Computed values

crystal; symmetry; system; functional; calculated band gap [eV]; measured
AlB2-type NbB₂; -; -; LDA; 0.00; band gap = 0 eV (a metal, no gap)
GeTiO₄; P2/c; -; LDA; 2.33; -
Fr₂RbH₃; I4/mmm; -; HSEsol+SOC; 2.86; -
AgAlTe₂; P4̄m2; with the lattice vectors of AgGaTe₂; B1WC; 1.46; unstrained AgAlTe2 (I-42d): band gap = 2.27 eV (300 K, room-temperature measurement quoted from Tell et al.)
SrCuSi; P6₃/mmc; -; r²SCAN-L; 0.00; -
CdZn₂O₃; P6₃mc; with the lattice vectors of MgZn₂O₃; HSE06; 1.70; -
YPSe4; P-1; at 1 GPa; HSE06+D3; 2.03; -
Sc₄AsP₂Te; Cmmm; -; r²SCAN+SOC; 0.00; -